Benchmark for LaGaOS2 (Pbcm)

Band gap: lab: 3.0 eV (diffuse reflectance) | calculated: HSE12s+SOC 3.10 eV; DD-r2SCANH with spin-orbit coupling 3.43 eV; DFT-PBEsol 1.87 eV; r2SCAN+rVV10 2.31 eV; DFT (LDA) 2.04 eV; r2SCAN+D3(BJ)-ATM 2.33 eV; BEEF-vdW 1.85 eV; PBEsol+D3(BJ) 1.89 eV; DFT-r2SCAN 2.33 eV; DFT-HSE06 3.04 eV